Simulation summary

r²SCAN+U predicts that LiMoP2O7 in P1 has a calculated smallest valence-to-conduction band separation at the same k-point of 4.16 eV.
GGA-PBE predicts that tsumoite (bismuth monotelluride) has a V/N of 36.3 A^3/atom. In experiments on it, the volume is 33.94 Å³/atom (diffraction).
r²SCAN gives GaCo<sub>6</sub>Fe in P-6m2, #187 a V/N of 11.2 A^3/atom.
GGA-PBE predicts that AuNa<sub>2</sub>KO<sub>2</sub> in Pnnm, #58 has a V/N of 18.9 A^3/atom. When it is measured, the volume is 18.71 Å³/atom (diffraction).
r²SCAN+rVV10 predicts that Ag2Hg(CN)4 in P1 has a net magnetic moment μ of 0.00 μB per atom.
PBE0 gives CuMn2Sb2O6(OH)4 in P21/c a largest site-resolved magnetic moment of 4.21 Bohr magnetons, a μ<sub>0M</sub> of 0.00 T and an energy of the lowest non-ferromagnetic order relative to the ferromagnetic state of -14 meV per magnetic atom.
r²SCAN+rVV10 gives Al<sub>2</sub>Cs<sub>2</sub>As<sub>2</sub>O<sub>7</sub> in Imm2, #44 a formation enthalpy of -2.35 eV per atom.
r²SCAN predicts that Ba2SrFe2O6 in I4/mmm has a calculated energy gap of 1.95 eV.